DFT results

- Mg$_2$SnGeO$_6$ (space group R3, rhombohedral): r2SCAN+D3(BJ) effective mass of electrons 0.33 m₀
- VO2(B) (space group C2/m): RPBE magnetization M 0.33 μB/atom
- α-cristobalite-like carbon dioxide (space group P4$_1$2$_1$2, tetragonal), biaxially strained by -1.2% in the (001) plane: DFT (r2SCAN) cell volume per atom 7.4 Å^3/atom [measured: unstrained CO2 (Pa-3): volume = 14.82 Å³/atom (150 K, diffraction)]
- CuPt-ordered InGaAs2 (space group R3m), +1.6% biaxial strain in the (0001) plane: DFT (PBE) ε$_{zz}$ (z normal to the (0001) plane) -0.795 %